Computed values

With DFT-r2SCAN, we obtain for Rh5Cd [P4/mmm] (+2.4% strain applied along the [110] axis) a cell volume per atom of 14.7 A^3/atom.
Calculations on Zr2CSi [P6_3/mmc] with mBEEF yield a cell volume per atom of 16.0 A^3/atom.
With DFT-PBEsol, we obtain for Na4AgCl5 [R-3m] a cell volume per atom of 21.6 A^3/atom.
With vdW-DF3-opt1, we obtain for silicon carbide [P-6m2] (+0.5% strain applied along the [11-20] axis) a cell volume per atom of 13.7 A^3/atom. In the lab, unstrained SiC (27-layer polytype, R3m) shows a volume of 10.34 Å³/atom (diffraction).
Calculations on Ti2CuAl3 [R-3m] with DFT-PBEsol yield a cell volume per atom of 14.9 A^3/atom.
With WC, we obtain for RbCsMgBrCl3 [I4mm] (ε_biax = +3% in the (001) plane) a cell volume per atom of 32.2 A^3/atom.
With vdW-DF-cx, we obtain for FrKI2 [R-3m] (ε_biax = +3% in the (0001) plane) a cell volume per atom of 52.3 A^3/atom.
With PET-OMat-S (machine-learned potential), we obtain for ZrTaTi2Ge2 [P4mm] a cell volume per atom of 17.3 A^3/atom.
Calculations on calcite calcium carbonate with DFT-r2SCAN yield a cell volume per atom of 12.3 A^3/atom. Measurements on CaCO3 (R-3c) find a volume of 12.27 Å³/atom (diffraction).
With r2SCAN+D3(BJ)-ATM, we obtain for YScIn2N4 [P4mm] a cell volume per atom of 12.8 A^3/atom.
With rVV10, we obtain for Ge2In2S5 [P-3m1] a cell volume per atom of 22.8 A^3/atom.
Calculations on cubic sodium antimonide [Fm-3m] (+0.5% strain applied along the [001] axis) with vdW-DF-cx yield a cell volume per atom of 26.9 A^3/atom. In experiments on unstrained Na3Sb (P63/mmc), the volume is 29.48 Å³/atom (diffraction).